Q: What does DFT-PBEsol give for Co6 Ge6 Ti1 [P6/mmm, no. 191] (-3% strain along the [11-20] axis, no transverse cell relaxation)?
A: The energy relative to the unstrained cell is 12.61 meV/atom and the uniaxial stress, positive in tension is -10.98 GPa.

Q: What does DFT-r2SCAN give for As7 B3 Ga4 [R3m, no. 160]?
A: The formation energy is -0.09 eV per atom.

Q: What does DFT-PBEsol give for Hf2 O6 Sn1 Sr1 [R3, no. 146] (remark: without LO-TO splitting)?
A: The highest zone-center phonon is 664 cm⁻¹.

Task: estimate the TM result for Co1 Ge1 Ru1 Zr1 [P-43m, no. 215].
Answer: density of states within about 0.4 eV of the Fermi level 0.283 states/eV per atom, spin polarisation near the Fermi level 79.54 % and largest spin moment on one atom 1.067 μB

Task: estimate the DFT-r2SCAN result for O5 Sc2 Ti1 [Cmcm, no. 63] (ε_biax = +0.8% in the (001) plane).
Answer: lattice constant a 3.916 Å, lattice constant b 10.36 Å, lattice constant c 10.03 Å, density 3.554 g/cm³, mean distance to the nearest neighbour 1.985 Å and shortest distance from Sc to its first shell of neighbours 2.056 Å

Q: What does DFT-HSE06 give for Mg2 S3 Se1 Zn2 [R3m, no. 160]?
A: The density is 3.334 g/cm³, the mean distance to the nearest neighbour is 2.407 Å, the lattice constant a is 3.967 Å, the lattice constant c is 38.88 Å and the mean distance from the Mg site to its 4 nearest neighbours is 2.439 Å.

Task: estimate the DFT-PBEsol result for N8 Y5 Zr3 [R-3m, no. 166].
Answer: formation energy -1.91 eV per atom

Q: What does r2SCAN+D3(BJ) give for C1 F4 [Cmc2_1, no. 36]?
A: The volume is 12.2 Å³ per atom.
When C1 F4 (C2/c) is measured, the volume is 13.32 Å³/atom (diffraction).

Task: estimate the HLE17 result for Zr2HfS2Se4 [P3m1].
Answer: theoretical band gap 0.69 eV

Q: What does DFT (LDA) give for CsRbOsO4 [I-4]?
A: The formation energy is -1.65 eV per atom.

Q: What does N12 give for Ti2SnN [P63/mmc] (+2% biaxial strain in the (0001) plane, other dimensions held)?
A: The density of states within about 0.2 eV of the Fermi level is 0.705 states/eV per atom, the energy relative to the unstrained cell is 10.96 meV/atom and the mean in-plane stress, positive in tension is 6.536 GPa.

Task: estimate the HSE12 result for C1 Ga1 V2 [P6_3/mmc, no. 194].
Answer: theoretical band gap 0.00 eV

Q: What does GW (G₀W₀@r2SCAN) give for BaCu2Se2 [Pnma] (-1.5% biaxial strain in the (001) plane)?
A: The theoretical band gap is 1.13 eV.
Experimentally, BaCu2Se2 (Pnma) has an optical gap of 1.8 eV (roughly, at room temperature, by optical transmission and diffuse reflectance, on a polycrystal).

Q: What does PET-OMAD-S (machine-learned potential) give for Au1 Mg4 Pt1 Rh2 [R-3m, no. 166]?
A: The elastic constant C44 is 39.48 GPa, the Poisson's ratio (Hill average) is 0.328, the longitudinal speed of sound in a polycrystal is 4.344 km/s, the transverse speed of sound in a polycrystal is 2.196 km/s and the elastic Debye temperature is 296.1 K.

Task: estimate the HSE06@PBE result for CdCN2 [I-42d] (on the lattice of ZnCN2).
Answer: theoretical smallest direct gap 3.725 eV

Q: What does HSE06+D3(BJ) give for Sc2BiSbSe6 [Cm]?
A: The theoretical smallest direct gap is 1.344 eV and the hole mass (harmonic mean over directions) is 0.691 m_e.

Task: estimate the DFT-PBEsol result for Nb1 O6 Sr2 Zr1 [Fm-3m, no. 225].
Answer: volume 13.5 Å³ per atom

Q: What does DFT-r2SCAN give for Er1 P1 [P6_3/mmc, no. 194]?
A: The magnetic moment is 1.49 μB per atom.

Task: estimate the DFT (LDA) result for Ca1 Cu1 [Pm-3m, no. 221].
Answer: formation energy -0.02 eV per atom

Q: What does BEEF-vdW give for Fe1 Ni4 Pd2 Pt1 [Pm, no. 6]?
A: The density of states within about 0.4 eV of the Fermi level is 1.152 states/eV per atom, the spin polarisation near the Fermi level is -55.30 % and the largest spin moment on one atom is 3.073 μB.

Task: estimate the DFT-HSE06 result for ordered Sn0.25Ge0.75S [R-3m, no. 166] (fixed SnGe3Se4 cell).
Answer: theoretical band gap 0.30 eV
Experiment gives Sn0.25Ge0.75S (Pnma) a band gap of 1.4 eV (nanostructure, diffuse reflectance).

Task: estimate the DFT-PBEsol result for ordered Mg0.5Zn0.5Pt3 [Fm-3m, no. 225].
Answer: density of states within about 0.2 eV of the Fermi level 0.873 states/eV per atom

Task: estimate the DFT-r2SCAN result for F1 H1 Mn1 O1 [Cmc2_1, no. 36].
Answer: largest spin moment on one atom 4.567 μB

Q: What does DFT-PBEsol give for Mg2 Pb3 S3 Se2 [Imm2, no. 44] (ε_biax = +2% in the (001) plane)?
A: The theoretical smallest direct gap is 0.951 eV.